Computed values

Compound & Space group & Functional & E$_{form}$ [eV/atom] & experiment \\
\hline
KNaPtO$_2$ & Pmmn, orthorhombic & r2SCAN & -1.2 & - \\
Y$_3$ONS$_2$ & R3m, rhombohedral & HSE06 & -2.5 & - \\
CdBiSb & P1, triclinic & r2SCAN+rVV10 & 0.1 & - \\
OsSe2 & Pa-3 & r2SCAN & -0.3 & formation enthalpy = -136 kJ/mol (powder, 298 K, torsion effusion decomposition pressures) \\
SeOClF & P21 & r2SCAN+D4 & -1.0 & - \\
actinium mononitride & Fm-3m, cubic & r2SCAN & -1.3 & - \\
Ti$_2$Mo$_3$CrC$_6$ & P3m1, trigonal & r2SCAN & -0.4 & - \\
PdS2 & P21/c & r2SCAN+rVV10 & -0.3 & PdS2 (Pbca): formation enthalpy = -81.2 kJ/mol (298 K) \\
filled skutterudite LaFe$_4$P$_{12}$ & - & r2SCAN & -0.6 & - \\
calcium monophosphide & P-62m, hexagonal & r2SCAN & -1.3 & - \\
ordered In$_{0.25}$Ga$_{0.75}$N & Pmn2$_1$, orthorhombic & r2SCAN & -0.5 & - \\
Li$_2$Cu$_5$Zn$_5$ & P3m1, trigonal & r2SCAN & -0.1 & - \\
BAsO3 & Cc & r2SCAN & -1.9 & - \\
lanthanum scandium oxide & R3c, rhombohedral & r2SCAN & -3.8 & - \\
arsenic anhydride & P4$_1$2$_1$2, tetragonal & r2SCAN & -1.2 & As2O5 (P212121): formation enthalpy = -221.1 kcal/mol (298 K) \\
Sr$_2$MgTeO$_6$ & R-3, rhombohedral & r2SCAN & -2.5 & - \\
Cd$_2$ZnSe$_3$ & Imm2, orthorhombic & r2SCAN+rVV10 & -0.8 & - \\
KNaV2Mo2O12 & P1 & r2SCAN+rVV10 & -2.3 & - \\
ReGe$_2$ & C2/m, monoclinic & r2SCAN & 0.0 & ReGe2 (phase not stated): formation enthalpy = -8.37 kJ/mol (vapor-tension measurements) \\
Mg3H4O & R-3m & r2SCAN+rVV10 & -0.9 & - \\
Li16Cu5Al11 & I-43m & r2SCAN & -0.2 & - \\
CsIn(TeO$_3$)BrCl & P2$_1$/c, monoclinic & HSE06 & -1.4 & - \\
TiTaO$_4$ & Cmmm, orthorhombic & r2SCAN+rVV10 & -3.2 & - \\
YIn4GaN6 & Pmc21 & r2SCAN & -0.4 & - \\